Q: What does DFT-r2SCAN give for Au10Ga2Al33N35 (P3m1)?
A: The largest atomic moment is 0.38 μB, the magnetisation is 0.01 T, the size of the spin polarisation at Fermi level is 20 % and the lead of parallel spins over the best other order is 12 meV per magnetic atom.

Task: estimate the DFT-HSE06 result for K2MgGeO4 (Pca21).
Answer: theoretical least direct gap 5.35 eV, density 3.19 g/cm³ and energy above competing phases -17 meV/atom

Q: What does DFT-r2SCAN give for tetragonal perovskite rubidium tantalate (No. 99)?
A: The electronic permittivity is 4.79, the lowest optical vibration at Γ is 7 cm⁻¹ and the highest vibration at Γ, with the longitudinal shift is 770 cm⁻¹.

Q: What does DFT-r2SCAN give for the delta-AuSn(10-12) surface?
A: The surface energy is 0.7 J/m².

Q: What does DFT-r2SCAN give for CaYMgSi2 (No. 62)?
A: The phonon-limited resistivity at 300 K is 46 μΩ cm.

Task: estimate the harmonic phonons (r²SCAN+U, with PBEsol+U's Born charges) result for Mg4FeO5 (No. 87).
Answer: lowest optical phonon at Γ (negative if imaginary) by r2SCAN+U 218 cm⁻¹, highest phonon at Γ without the LO shift by r2SCAN+U 539 cm⁻¹, lowest phonon among the waves that double the cell (negative if imaginary) by r2SCAN+U 158 cm⁻¹, most imaginary phonon (negative, or 0 if there is none) by r2SCAN+U 0 cm⁻¹, top of the phonon spectrum by r2SCAN+U 676 cm⁻¹ and mean phonon frequency by r2SCAN+U 375 cm⁻¹

Q: What does DFT-r2SCAN give for Li2Ca3Pr3Zn4 (No. 123)?
A: The bulk modulus is 31 GPa.

Task: estimate the r²SCAN+U result for Sr4CrV3O12 (No. 65).
Answer: magnetic moment 0.0 μB per atom

Task: estimate the DFT-r2SCAN result for Sc4Ge2O4Te (No. 15).
Answer: density 4.83 g/cm³, energy above competing phases 58 meV/atom, cohesive energy 6.02 eV/atom and states at Fermi level 0.11 per eV per atom

In experiments on Bi4GeTe7 (P-3m1), the band gap is 0.21 eV (powder, temperature dependence of resistivity in the intrinsic region).
Q: What does DFT-HSE06 give for Bi4GeTe7 (No. 164)?
A: The theoretical band gap is 1.1 eV.

Task: estimate the r²SCAN+U result for Sm2V2O7 (No. 227).
Answer: formation energy -3.1 eV per atom

Q: What does r²SCAN+rVV10 give for the (100) surface of thionyl difluoride (SOF2) (No. 14)?
A: The surface energy is 0.1 J/m².

Q: What does DFT-r2SCAN give for the Sr3Ir2O8(101) surface (No. 11)?
A: The ionization energy is 3.2 eV.

Q: What does a photodiode's simulation (drift-diffusion, with HSE06's gap and AMSET on r²SCAN's bands) give for SnGe2N4 (R-3m) (wavelength: 355, thickness: 2000, diameter: 50, bias: 3, gap: HSE06, bands: semilocal)?
A: The photodiode bandwidth is 13.36 GHz, the quantum efficiency at 355 nm is 98 %, the bandwidth-efficiency product is 13.08 GHz and the saturation current density is 1376.3 A/cm².

Q: What does r²SCAN+rVV10 give for the Cd2GaSbS2(100) surface (No. 36)?
A: The surface energy is 0.5 J/m².

Experimentally, Mo2N (phase not stated) has a work function of 5.33 eV.
Q: What does DFT-r2SCAN give for the tetragonal dimolybdenum nitride(100) surface?
A: The work function is 4.0 eV.

Q: What does Boltzmann equation in r²SCAN+U, with F's mass set to 59 give for CuBe4O4F (No. 164) (temperature: 300, grain: 20, mass of: F, mass: 59.0)?
A: The mean lattice thermal conductivity at 300 K by the Boltzmann equation in r2SCAN+U, with one element's mass changed is 106.87 W/(m K), the lattice thermal conductivity in its best direction at 300 K by the Boltzmann equation in r2SCAN+U, with one element's mass changed is 133.02 W/(m K), the lattice thermal conductivity in its worst direction at 300 K by the Boltzmann equation in r2SCAN+U, with one element's mass changed is 54.56 W/(m K), the ratio of the best direction's lattice thermal conductivity to the worst's at 300 K by the Boltzmann equation in r2SCAN+U, with one element's mass changed is 2.44, the mean lattice thermal conductivity with one isotope of each element at 300 K by the Boltzmann equation in r2SCAN+U, with one element's mass changed is 109.38 W/(m K) and the mean width of the phonons, as a share of their frequency, at 300 K by the Boltzmann equation in r2SCAN+U, with one element's mass changed is 0.36 %.

Experimentally, BaCd2As2 (P-3m1) has a band gap of 0.73 eV (powder, photoluminescence).
Task: estimate the HSEsol result for BaCd2As2 (No. 139).
Answer: theoretical least direct gap 0.54 eV, theoretical band gap with spin-orbit coupling 0.25 eV, density 6.64 g/cm³ and energy above competing phases 62 meV/atom

Task: estimate the Boltzmann equation in r²SCAN result for CeCmO4 (No. 141) (temperature: 300) (remark: without scattering by spins).
Answer: mean lattice thermal conductivity in r2SCAN at 300 K 10.2 W/(m K), lattice thermal conductivity in its worst direction at 300 K by the Boltzmann equation in r2SCAN 10.03 W/(m K) and ratio of the best direction's lattice thermal conductivity to the worst's at 300 K by the Boltzmann equation in r2SCAN 1.05

Task: estimate the r²SCAN+rVV10 result for LiGaAlAsTe2 (No. 36).
Answer: shear modulus 17 GPa and Young's modulus 44 GPa

Q: What does PBE0 give for Sc4Ga2O9 (No. 36)?
A: The formation energy is -3.1 eV per atom.

Task: estimate the DFT-r2SCAN result for sodium bismuth disulfide (NaBiS2) (No. 166).
Answer: static dielectric constant 50

Task: estimate the DFT-r2SCAN result for Ti3Zn4Al5 (Pmmm).
Answer: density 5.00 g/cm³, energy above competing phases -2 meV/atom, cohesive energy 3.57 eV/atom and states at Fermi level 0.34 per eV per atom

Q: What does DFT-r2SCAN give for TiNiGe (No. 62)?
A: The volume is 14 Å³ per atom.

Task: estimate the DFT-r2SCAN result for the ScZr7Ru(10-10) surface (No. 146).
Answer: surface energy 1.7 J/m²

Q: What does r²SCAN, of the electrons alone, at long wavelengths give for Ba3BO4F (No. 140)?
A: The birefringence is 0.007 and the refractive index is 1.928.

Q: What does PBE0 give for Cs4Mg3Br4Cl6 (No. 64)?
A: The volume is 33 Å³ per atom.

Q: What does Boltzmann equation in PET-MAD, on a structure that the potential relaxed and DFT didn't give for Cu6ZrO8 (Fm-3m) (temperature: 300)?
A: The mean lattice thermal conductivity at 300 K by the Boltzmann equation in a learned potential is 8.38 W/(m K), the lattice thermal conductivity in its best direction at 300 K by the Boltzmann equation in a learned potential is 8.38 W/(m K), the lattice thermal conductivity in its worst direction at 300 K by the Boltzmann equation in a learned potential is 8.38 W/(m K), the ratio of the best direction's lattice thermal conductivity to the worst's at 300 K by the Boltzmann equation in a learned potential is 1.00, the mean lattice thermal conductivity with one isotope of each element at 300 K by the Boltzmann equation in a learned potential is 8.48 W/(m K) and the mean width of the phonons, as a share of their frequency, at 300 K by the Boltzmann equation in a learned potential is 2.20 %.

Q: What does r²SCAN with the gap of HSE06, with independent particles give for CaHgTi2O6 (No. 121)?
A: The film's extinction coefficient k at 633 nm is 0.00 and the film's refractive index n at 633 nm is 2.55.

Q: What does HSE06, on the structure from r²SCAN+U, of the electrons alone, at long wavelengths give for NaBiFeTaO6 (R3)?
A: The refractive index is 2.295 and the birefringence is 0.170.

Q: What does DFT-r2SCAN give for the (001) surface of caesium tungstate (Cs2WO4) (No. 12)?
A: The ionization energy is 6.3 eV.

Task: estimate the DFT-r2SCAN result for LiYMgF6 (P312).
Answer: formation energy -3.9 eV per atom